Calculations on WTi (Cmmm) (+2% biaxial strain in the (001) plane, other dimensions held) with revPBE yield a lowest zone-centre optic mode frequency (negative when imaginary) of 134.1 cm^-1.

With PBE+U, we obtain for NbMn2NiO8 (C2/c) a volume of 10.5 A^3/atom.

When unstrained CdS (F-43m) is measured, the volume is 24.81 Å³/atom (diffraction). With AM05, we obtain for zinc-blende cadmium sulfide (F-43m) (-1% uniaxial strain along [111]) a volume of 25.2 A^3/atom.

With PET-OMat-S (machine-learned potential), we obtain for rock-salt tin selenide (Fm-3m) (+0.75% uniaxial strain along [001]) a strain-induced change in total energy of 0.519 meV/atom and an axial stress under uniaxial loading (tensile positive) of 0.802 GPa.

Calculations on fluorite-type SiO2 (Fm-3m) (at 8 GPa) with non-SCC DFTB (tight binding) yield a ΔH relative to Pa-3 of 1087 meV/atom.

Calculations on InSc5N6 (C2/m) with SevenNet-0+D3(BJ) (machine-learned potential) yield an E_form of -1.77 eV/atom.

Calculations on Ti2MoAlC2 (P63mc) with RPBE yield a density of electronic states g(E) within roughly 0.4 eV on either side of the Fermi level of 0.366 states/eV per atom.

Calculations on Cd2SSe (R3m) (+1.8% shear strain between [11-20] and [0001]) with GGA-PBE yield a calculated energy gap of 0.61 eV.